Compound	Symmetry	System	Functional	Remark	Result	lab value
indium bismuthide (InBi)	Fm-3m	-	GGA-PBE	-	average volume per atom 32 Å3/atom	InBi (P4/nmm): volume = 29.88 Å³/atom (diffraction)
cupric bromide (CuBr2)	-	2D sheet	r2SCAN+rVV10	doubtful: it relaxed to a cell whose proportions differ from the given one's by over 8%; without LO-TO splitting	ω_max(Γ) 246 cm^-1	-
In3AlGa2P6	P31m	+2% biaxial strain in the (0001) plane	GGA-PBEsol	-	calculated bandgap energy 0.8 eV	-
GeBi4Te7	P-3m1	+2.4% uniaxial deformation along [11-20]	rev-vdW-DF2	-	calculated bandgap energy 0.3 eV	unstrained GeBi4Te7 (P-3m1): band gap = 0.21 eV (electrical resistivity)
Sc3Al2N5	C2/m	+0.75% uniaxial strain along [100]	AM05	-	calculated lowest direct bandgap 1.383 eV	-
HfTa	P4/mmm	-	GGA-PBE	without LO-TO splitting	ω_max(Γ) 95 cm^-1	-
TaNb2C3	Immm	-1.5% uniaxial strain along [001]	r²SCAN	-	maximum distance from Ta to its first-shell neighbors 2.243 Å; avg. transverse strain ε_T 0.357 %	-
magnesium chromate (MgCrO4)	Cmcm	+2% uniaxial deformation along [001]	PET-OMAD-S (machine-learned potential)	-	strain energy per atom 1.204 meV atom⁻¹; uniaxial normal stress (compression negative) 1.559 GPa	-
iron palladium (FePd)	R-3m	-	GGA-PBE	-	average volume per atom 14 Å3/atom	-
TaV2NbSi4	Pmmm	-	PET-OMat-S (machine-learned potential)	-	average volume per atom 14 Å3/atom	-
BaCoSnTe4	I-4	-	GGA-PBE	-	average volume per atom 36 Å3/atom	-
Cs6NiCdO2	P-6m2	biaxially strained by -0.5% in the (10-10) plane	GGA-PBEsol	-	magnetic moment 0.1 Bohr magnetons per atom	-
Zr2GeSi3	C2/m	-	GGA-PBEsol	doubtful: it includes the strain energy of another functional's geometry	formation enthalpy -0.7 eV atom⁻¹	-
WMoTe4	P-3m1	-	rev-vdW-DF2	-	length of lattice vector a 3.535 Å; c 28.18 Å; mass density 8.606 g cm⁻³; average distance from each atom to its closest neighbor 2.734 Å; min. Te–1NN distance 2.731 Å; maximum distance from Te to its first-shell neighbors 2.737 Å	-
HgLu2O4	I4/mmm	-	MACE-MPA-0 (machine-learned potential)	-	formation enthalpy -2.0 eV atom⁻¹	-
CsCl-type RuSi	Pm-3m	+1% biaxial strain in the (001) plane	PET-OMat-S (machine-learned potential)	-	average volume per atom 13 Å3/atom	-